Calculated properties

TlLiK₂Cl₆ [Fm-3m]; an optimally tuned hybrid with spin-orbit coupling; theoretical bandgap: 4.58 eV
Au₂Cu₃Na₅O₁₀ [P-1]; r2SCAN+rVV10; net magnetic moment μ: 0.00 μB/atom
BaCoF4 [Cmc21]; GGA-PBE; theoretical bandgap: 0.76 eV
AlLiRb₂F₆ [R-3m]; r²SCAN; formation energy: -3.47 eV atom⁻¹
BeScP [P4/nmm]; r²SCAN; formation energy: -0.78 eV atom⁻¹
AlFeSc₂Si [C2/m]; r²SCAN; formation energy: -0.50 eV atom⁻¹
Cs2TlYF6 [Fm-3m]; HSE06; theoretical minimum direct band gap: 6.41 eV; ρ_calc: 4.83 g cm⁻³; decomposition energy (negative if stable): 11 meV/atom
L21 InMnCu₂; r²SCAN; maximum on-site magnetic moment: 3.98 μ_B; μ_0M_s: 0.80 T; unsigned degree of spin polarisation at EF: 23 %; E(lowest non-FM order) − E(FM): 54 meV per magnetic atom [observed: saturation magnetisation = 0.77 T (low temperature, T to 0 K)]
Ni₈Mn₁₅Si₆ [Fm-3m]; r2SCAN+rVV10; cell volume per atom: 12.5 A^3/atom
perovskite CaCsH₃ [Pm-3m]; r²SCAN; theoretical bandgap: 3.64 eV
V₂O₃F [Pca2₁]; r2SCAN+U+rVV10; formation energy: -2.61 eV atom⁻¹
K2LiCuTe2 [Ibam]; GGA-PBE; cell volume per atom: 29.0 A^3/atom
ordered Zr₀.₅Ti₀.₅F₃ [Fm-3m]; r2SCAN+U; net magnetic moment μ: 0.00 μB/atom
Fe₂KSe₃ [Cmcm]; r²SCAN; K0: 19 GPa
R-MnO₂; r²SCAN; maximum on-site magnetic moment: 2.46 μ_B; μ_0M_s: 0.00 T; E(lowest non-FM order) − E(FM): -50 meV per magnetic atom [observed: MnO2 (P42/mnm): ordered moment = 2.34 μB (for Mn)]
quaternary Heusler AlCoFeV [F-43m]; r²SCAN; ρ_calc: 6.80 g cm⁻³; decomposition energy (negative if stable): 11 meV/atom; cohesive energy Ec: 4.75 eV atom⁻¹; Fermi-level density of states: 0.35 per eV per atom